Computed values

MgZnO2 in R-3m
functional: rigid-ion Morse (force field)
GH: 106.8 GPa
Hill Young's modulus EH: 267.1 GPa
E − E(Pmn21): -116.7 meV/atom

In2Ga2AlP5 in Cm, No. 8, -1% biaxial strain in the (010) plane
functional: PBEsol
longest P bond length in the first coordination shell: 2.531 Å
strain along the (010) plane normal: 0.671 %

MgGeO3 in Cm, No. 8, -0.5% uniaxial strain along [100]
functional: r2SCAN
volume per atom: 10.7 Å3/atom
experiment: unstrained MgGeO3 (C2/c): volume = 10.88 Å³/atom (293 K, diffraction)

Ta2NbC3 in Immm, No. 71
functional: LAK
density of electronic states g(E) within roughly 0.2 eV on either side of the Fermi level: 0.298 states/eV per atom

BaGa2ZrO6 in P4/mmm, No. 123
functional: r2SCAN
mh* (harmonic average over directions): 1.157 m_0

InAlO3 in R32, No. 155, -2.25% biaxial strain in the (11-20) plane, other dimensions held
functional: PBE
remark: doubtful
mh* (harmonic average over directions): 1.264 m_0

GaAlSeS in P3m1, +2.4% biaxial strain in the (0001) plane
functional: PBE+D3(BJ)
strain along the (0001) plane normal: -1.339 %

MnFeTi4O8 in F-43m, No. 216, +2% biaxial strain in the (001) plane, other dimensions held
functional: PBE
remark: doubtful
total magnetic moment per atom: 0.40 μB per atom

Al in P6/mmm, No. 191
functional: RPBE
remark: doubtful: it includes the strain energy of another functional's geometry
energy relative to the face-centred cubic (fcc) structure: 121.3 meV/atom

Ag3VO4 in C2/c
functional: r2SCAN
softest optical mode frequency at q = 0 (negative if unstable): 38.67 cm-1
mean electronic dielectric constant ε∞: 5.708
n_avg (long-wavelength limit, mean over directions): 2.389

CdInGaSe4 in P222, No. 16
functional: r2SCAN+rVV10
remark: doubtful: it includes the strain energy of another functional's geometry
ΔEf: -0.70 eV atom⁻¹

Mg4TeSe3 in P-43m, No. 215
functional: PET-OMat-S (machine-learned potential)
volume per atom: 28.7 Å3/atom

BaAl2ZrO6 in P21/m
functional: PBEsol
volume per atom: 13.9 Å3/atom

TaSn2S3Se3 in P3m1, No. 156, at 1.5 GPa
functional: r2SCAN
density of electronic states g(E) within roughly 0.2 eV on either side of the Fermi level: 0.221 states/eV per atom

tetradymite-type Sb2SeTe2, +3% biaxial strain in the (0001) plane, other dimensions held
functional: PBE+D3(BJ)
softest optical mode frequency at q = 0 (negative if unstable): 44.99 cm-1

WMoSe3Te, 2D sheet, +1.5% uniaxial strain in its plane, at right angles to a shortest lattice vector, other dimensions held
functional: PBEsol
effective mass of electrons: 0.49 m_0